Calculated properties

NbFeRuIr (Pmmm, #47) by r²SCAN -> lightness in the CIE L*a*b* color space 82, CIE 1976 a* coordinate -1, yellowness (b*) 0.00, CIE 1976 a,b chroma 1
AgNbCl₆ (C2/m, #12) by r2SCAN+rVV10 -> energy above hull (E_hull) 36 meV atom⁻¹, crystal binding energy relative to isolated atoms 3.54 eV/atom, crystal density 3.43 g/cm3
AgPuH₂Cl₈ (P1̄, #2) by r2SCAN+rVV10 -> me* at 24° from [101̄] 7.3 mₑ, me* at 16° from [101] 9.0 mₑ
SrPdAuSi₂ (I4̄m2, #119) by r²SCAN -> imaginary part of the dielectric constant due to interband transitions at 3 eV 9.8, imaginary part of the dielectric constant due to interband transitions at 5 eV 5.5
Cs₂ThW₃O₁₂ (R3̄m, #166) by r2SCAN shifted to the HSE06 gap -> ordinary refractive index at 589 nm 2.18, n (E ∥ c, λ = 589 nm) 2.24
Mo₆RuGa (Pm3̄, #200) by r²SCAN -> electric field gradient Vzz at Mo -6.41 ×10²¹ V/m², EFG asymmetry parameter η at the Mo site 0.71, abs(CQ) for Mo 3.41 MHz, highest zero-field quadrupole resonance frequency of the Mo nuclei 0.945 MHz, electric field gradient Vzz at Ru 0.00 ×10²¹ V/m², electric field gradient Vzz at Ga 0.00 ×10²¹ V/m²
CaNi₂Si (Cmcm, #63) by r²SCAN -> average partial charge on calcium by Bader partitioning 1.38 e, average partial charge on nickel by Bader partitioning -0.67 e, average partial charge on silicon by Bader partitioning -0.05 e
B-site ordered inverse spinel NiFe₂O₄ (P4₁22, #91) by r2SCAN+U -> electron effective mass in the ab plane 21 mₑ, me* along c 5.8 mₑ
benzene I (C₆H₆) by r2SCAN+rVV10 shifted to the HSE06 gap -> na(589 nm) 1.73, index of refraction along b at a wavelength of 589 nm 1.75, n (E ∥ c, λ = 589 nm) 1.89 [lab value: C6H6 (Pbca): refractive index = 1.62 (film, at 670 nm, 100 K, two-angle laser interferometry)]
AgAlTe2 (Pmn21) by r2SCAN+rVV10 -> energy spacing of the two uppermost valence bands 0.80 eV
ScHfRhPt (F4̄3m, #216) by r²SCAN -> second-order elastic constant C11 204 GPa, second-order elastic constant C12 153 GPa, second-order elastic constant C44 55.2 GPa
NaFeW2O8 (P2/c) by HSE -> theoretical Eg^dir 3.76 eV, theoretical band gap with SOC 3.69 eV [lab value: band gap = 2.3 eV (powder, optical)]